When Si substituting for Al in AlAs3GaIn [P3m1] (x_Si = 25%) is calculated with HSE06, the calculated largest gap near E_F is 0.643 eV and the calculated electronic gap between occupied and empty levels is 0.000 eV.
We ran LDA on a neutral native O interstitial in CO4Si [C2221] (calculated in a cell of 24 atoms) and found that its calculated largest gap near E_F is 4.734 eV and its calculated electronic gap between occupied and empty levels is 4.734 eV.
We ran LAK on Ge2N4Si [I-42d] and found that its calculated largest gap near E_F is 3.575 eV and its calculated electronic gap between occupied and empty levels is 3.575 eV.
We ran PBEsol on GeN4Si2 [P21/m] and found that its calculated largest gap near E_F is 3.545 eV and its calculated electronic gap between occupied and empty levels is 3.545 eV.
We ran HSEsol on a neutral H interstitial defect in 2H-aluminum nitride (calculated in a cell of 36 atoms) and found that its calculated largest gap near E_F is 1.629 eV, its calculated electronic gap between occupied and empty levels is 1.393 eV, its total spin moment per cell is 1 μB and its largest atomic spin magnetic moment is 0.472 μB. In experiments on undoped AlN (wurtzite, P63mc), the band gap is 6.2 eV (298 K).
We ran LDA on Mo2S3Se [P3m1] and found that its calculated largest gap near E_F is 0.650 eV and its calculated electronic gap between occupied and empty levels is 0.650 eV. Experiment gives Mo2S3Se (alloy, P63/mmc) an optical gap of 1.79 eV (1 layer, photoluminescence).
We ran r2SCAN+rVV10 on I substituting for Se (next to 3 Bi) in Bi2MnSe2Te2 [P1] (1 of 8 replaced) and found that its calculated largest gap near E_F is 0.916 eV and its calculated electronic gap between occupied and empty levels is 0.000 eV.
We ran HSE06@PBE on the neutral Ga vacancy in Al2GaInN4 [Pmm2] (calculated in a cell of 32 atoms) (remark: doubtful) and found that its calculated largest gap near E_F is 0.927 eV and its calculated electronic gap between occupied and empty levels is 0.927 eV.
When Rb4GaVF12 [P-3m1] is calculated with r2SCAN, the calculated largest gap near E_F is 1.422 eV and the calculated electronic gap between occupied and empty levels is 1.422 eV.
When the neutral O vacancy (site 3 of 4) in BST50 [Cm] (calculated in a cell of 30 atoms) is calculated with LDA, the calculated largest gap near E_F is 2.116 eV and the calculated electronic gap between occupied and empty levels is 0.000 eV. As measured, Ba0.5Sr0.5TiO3 (alloy, Pm-3m) has an optical gap of 3.96 eV (film).
When WSSe [P-3m1] is calculated with PBE, the calculated largest gap near E_F is 0.723 eV and the calculated electronic gap between occupied and empty levels is 0.723 eV. Experiment gives WSSe (P3m1) an optical gap of 1.84 eV (film, 1 layer, photoluminescence band centre).
We ran PBE on rhodochrosite (MnCO3) [R-3c] and found that its calculated largest gap near E_F is 2.406 eV and its calculated electronic gap between occupied and empty levels is 2.406 eV.
When Ba substituting for K in trigonal kalsilite (AlKO4Si) (x_Ba = 25%) is calculated with r2SCAN, the calculated largest gap near E_F is 4.309 eV and the calculated electronic gap between occupied and empty levels is 0.000 eV.
When a neutral O interstitial defect in wurtzite indium phosphide (calculated in a cell of 36 atoms) is calculated with HSE06@PBE, the calculated largest gap near E_F is 1.336 eV and the calculated electronic gap between occupied and empty levels is 1.336 eV. Measurements on InP (P63mc) find a band gap of 1.42 eV (nanostructure, 300 K, photoluminescence).
We ran PBEsol on O substituting for N (site 6 of 6) in Y3Sc2InN6 [Pmm2] (16.7% O) and found that its calculated largest gap near E_F is 0.561 eV and its calculated electronic gap between occupied and empty levels is 0.000 eV.
When O6PbSrTi2 [Pmm2] is calculated with HSE06 (remark: doubtful: the step to a band edge, which was taken from another method's bands, may not hold here), the calculated largest gap near E_F is 3.845 eV and the calculated electronic gap between occupied and empty levels is 3.845 eV. In experiments on Pb0.5Sr0.5TiO3 (alloy), the optical gap is 3.55 eV (film).
When KNbO3 [Amm2] (under -1% of biaxial strain in the (100) plane) is calculated with HSE06, the calculated largest gap near E_F is 3.150 eV and the calculated electronic gap between occupied and empty levels is 3.150 eV.
We ran HSE06@PBE on MgO10Sn4Zn [Amm2] and found that its calculated largest gap near E_F is 3.136 eV and its calculated electronic gap between occupied and empty levels is 3.136 eV.
When Ga2AlN3 [Imm2] is calculated with HSE06@PBE, the calculated largest gap near E_F is 3.792 eV and the calculated electronic gap between occupied and empty levels is 3.792 eV. As measured, Ga2AlN3 (alloy, P63mc) has a band gap of 4.09 eV (film, photoluminescence peak).
We ran HSE06@PBE on Bi substituting for S in a sheet of Al2SSe (1 of 8 replaced) and found that its calculated largest gap near E_F is 1.248 eV, its calculated electronic gap between occupied and empty levels is 0.929 eV, its total spin moment per cell is 1 μB and its largest atomic spin magnetic moment is 0.191 μB.
When the neutral Se vacancy in SSe2TeZn4 [I-42m] (calculated in a cell of 32 atoms) is calculated with HSEsol, the calculated largest gap near E_F is 2.324 eV and the calculated electronic gap between occupied and empty levels is 2.324 eV.
We ran HSE06@PBE on neutral antisite S on the Sn sublattice (next to 6 Se) in SSeSn [P3m1] (calculated in a cell of 24 atoms) and found that its calculated largest gap near E_F is 1.006 eV and its calculated electronic gap between occupied and empty levels is 1.006 eV. As measured, SSeSn (alloy, P-3m1) has a band gap of 1.59 eV (nanostructure, diffuse reflectance).
When Ga substituting for Mg in Lu2MgS4 [I41/amd] (1 of 4 replaced) is calculated with PBE, the calculated largest gap near E_F is 0.913 eV and the calculated electronic gap between occupied and empty levels is 0.000 eV.
When a neutral Al-on-Ga antisite (site 1 of 3) in In2Ga3Al3N8 [Pm] (32-atom cell) is calculated with PBEsol, the calculated largest gap near E_F is 1.161 eV and the calculated electronic gap between occupied and empty levels is 1.161 eV.
We ran r2SCAN on GaInN2 [R3m] and found that its calculated largest gap near E_F is 0.521 eV and its calculated electronic gap between occupied and empty levels is 0.521 eV. Experimentally, In0.5Ga0.5N (alloy, wurtzite, P63mc) has a band gap of 1.75 eV (film, 295 K, optical absorption).
When GeO8Si3 [Cmmm] is calculated with HSE06@PBE, the calculated largest gap near E_F is 6.091 eV and the calculated electronic gap between occupied and empty levels is 6.091 eV.
We ran PBEsol0 on perovskite barium stannate and found that its calculated largest gap near E_F is 2.723 eV and its calculated electronic gap between occupied and empty levels is 2.723 eV. Experiment gives it a band gap of 3.1 eV (perovskite).
When Ga substituting for Cd (next to 1 S and 3 Se) in CdZnSSe [P3m1] (1 in 8) is calculated with LDA, the calculated largest gap near E_F is 0.569 eV and the calculated electronic gap between occupied and empty levels is 0.000 eV. Measurements on Cd0.5Zn0.5S0.5Se0.5 (wurtzite, P63mc) find a band gap of 2.45 eV (film, 300 K, optical transmission).
When neutral antisite Hf on the Sn sublattice (site 1 of 2) in HfO8Sn3 [Cmmm] (calculated in a cell of 24 atoms) is calculated with HSEsol, the calculated largest gap near E_F is 3.552 eV and the calculated electronic gap between occupied and empty levels is 3.552 eV.
When F8Mg3Zn [Pmmm] is calculated with r2SCAN0, the calculated largest gap near E_F is 9.075 eV and the calculated electronic gap between occupied and empty levels is 9.075 eV.
We ran r2SCAN on BaO6SrTiZr [F-43m] and found that its calculated largest gap near E_F is 2.840 eV and its calculated electronic gap between occupied and empty levels is 2.840 eV.
We ran r2SCANh+D4 on Ga3InSSe3 [P3m1] and found that its calculated largest gap near E_F is 1.478 eV and its calculated electronic gap between occupied and empty levels is 1.478 eV.